compound, symmetry, case, functional, remark, result, observed
EuGaAl2As, P3m1, "Si substituting for Al (7-fold site), 1 in 12", PBEsol, -, total spin moment per cell 41.54 μ_B; maximum local spin moment 6.683 μ_B, -
SrPd2BiP(110) surface, I4mm, 4.4 Å thin film, r2SCAN+rVV10, -, work function Φ 3.77 eV, -
HfO2 (hafnium(IV) oxide), P42/nmc, "neutral O-site vacancy (V_O), 24-site supercell, μ_O at the O-rich limit", SevenNet-l3i5 (machine-learned potential), -, energy of formation 6.52 eV, -
delafossite PdCoO2(10-10) surface, R-3m, 5.8 Å thin film, PBE, -, γ_surf 1.78 J/m^2, -
ScNbC2, R-3m, "(11-20) surface, 8.0 Å film", PBE, -, nearest-neighbor distance averaged over all atoms 2.169 angstrom; slab thickness between the outermost nuclei 6.368 angstrom; smallest interatomic separation 2.068 angstrom, -
PtCuTe2, P4/mmm, -, r2SCAN, -, V/N 21.0 A^3/atom, -
Ag3AsS4, P-43m, "Ge substituting for As, 1 in 4", PBE, doubtful, electronic density of states near the Fermi level (within about 0.4 eV) 0.244 states/eV per atom, -
CoAu, P4/mmm, -, TPSS, -, V/N 14.3 A^3/atom, -
Cu3Pt(111) surface, Pm-3m, 6.4 Å thin film, MEAM (force field), -, γ_surf 1.39 J/m^2, -
Ru3Ga4, P-1, -, PBE, -, electronic density of states near the Fermi level (within about 0.4 eV) 0.713 states/eV per atom, -
Co3NiSi8, Pm-3m, "neutral Si-site vacancy (V_Si), vs. pure elements, 24 atoms/cell", r2SCAN, -, energy of formation 2.53 eV, -
HfSiO4 (hafnium(IV) silicate), I41/amd, "(110)-oriented surface, 7.0 Å thin film", PBE, -, ionization potential 7.84 eV, -
PdNiSn2(100) surface, Pmn21, 5.8 Å thin film, PBE, -, work function Φ 4.25 eV, -
NbC (columbium carbide), P63/mmc, "(10-10)-oriented surface, 5.4 Å thin film", PBE, doubtful: it includes the strain energy of another functional's geometry, γ_surf 2.42 J/m^2, NbC (Fm-3m): mean surface energy = 2.35 J/m²
CoNiSi2, -, "(110) film, about 9 Å thick ({110} on the underlying tetragonal axes), with Fe for the outermost Co", r2SCAN, -, electronic density of states near the Fermi level (within about 0.2 eV) 0.523 states/eV per atom; spin polarization ratio near the Fermi energy -45.34 %; maximum local spin moment 2.180 μ_B, -
ordered GeS0.5Se0.5, P21/m, "ultrathin sheet, 2 ML", HSE06@PBE, -, ionization potential 4.86 eV, "GeS0.5Se0.5 (alloy, Pnma): ionisation energy = 5.6 eV (XPS)"
MgTe (magnesium telluride), P63mc, "(10-10)-oriented surface, 11.8 Å thin film", HSE06@PBE, -, electron affinity χ 3.39 eV, -
Ba3GaN3, P63/m, -, PBEsol, -, lattice parameter along the a axis 7.940 angstrom; lattice parameter c 5.713 angstrom; density 5.577 g/cm³; nearest-neighbor distance averaged over all atoms 2.235 angstrom; smallest interatomic separation 1.911 angstrom, -
ordered Ta0.5Nb0.5C(010) surface, C2/m, 4.7 Å thin film, PBE, -, electronic density of states near the Fermi level (within about 0.2 eV) 0.608 states/eV per atom, -
RbSb2S4, P-1, -, rSCAN, doubtful: it includes the strain energy of another functional's geometry, ΔE_f -0.61 eV atom⁻¹, -
ZrSiO4, F-43m, "(110) surface, 5.8 Å film", PBEsol, -, electron affinity χ 4.16 eV, -
WMo2S2Se4, -, "neutral W-on-Se antisite defect (W_Se) (next to 1 Mo and 2 W) in a sheet, supercell size: 27 atoms", LDA, doubtful, work function Φ 4.24 eV, -
HfZrSi2SeS, Imm2, -, PBEsol, -, V/N 17.1 A^3/atom, -
W2MoSi6, C222, "neutral Mo-on-W antisite, 36-atom cell, from the pure elements", SCAN, doubtful: it includes the strain energy of another functional's geometry, energy of formation -0.66 eV, -